Computed values

| Formula | Space group | Method | Remark | top zone-centre optical mode [cm^-1] | experiment |
|---|---|---|---|---|---|
| BaNaO9P3 | P2_12_12_1, orthorhombic | r2SCAN | without LO-TO splitting | 1292 | - |
| GeTe8V4 | F-43m, cubic | r2SCAN+rVV10 | has imaginary modes; without LO-TO splitting | 250 | - |
| Co2VSi | Fm-3m | r2SCAN | without LO-TO splitting | 329 | - |
| BrCl5HfRb2 | I4mm, tetragonal | r2SCAN+rVV10 | without LO-TO splitting | 330 | - |
| ordered inverse spinel Mg2MnO4 | - | r2SCAN+U | without LO-TO splitting | 707 | - |
| F6SnVZn | P-31c, trigonal | r2SCAN+U | without LO-TO splitting | 468 | - |
| α-silver orthovanadate | - | r2SCAN | without LO-TO splitting | 819 | highest zone-centre phonon 822 cm⁻¹ (powder, 295 K, Raman spectroscopy) |
| Gd4O12Zr3 | P-1, triclinic | PBEsol | without LO-TO splitting | 699 | - |
| GdPd2Si2 | I4/mmm, tetragonal | r2SCAN | without LO-TO splitting | 427 | - |
| strontium pyrovanadate | P-1, triclinic | r2SCAN | without LO-TO splitting | 951 | - |
| I12PtTb7 | R-3, rhombohedral | r2SCAN+rVV10 | has imaginary modes; without LO-TO splitting | 173 | - |
| C5NbZr4 | I4/mmm, tetragonal | r2SCAN | without LO-TO splitting | 643 | - |
| SrBiCuSe3 | P21/m | r2SCAN+rVV10 | without LO-TO splitting | 184 | - |
| CuScTe2 | C2/m | r2SCAN+rVV10 | without LO-TO splitting | 237 | - |
| 2H-WSe2 | P63/mmc | r2SCAN+rVV10 | without LO-TO splitting | 310 | highest zone-centre phonon 310 cm⁻¹ (resonant Raman scattering) |
| SrNi12B6 | R-3m | r2SCAN | without LO-TO splitting | 620 | - |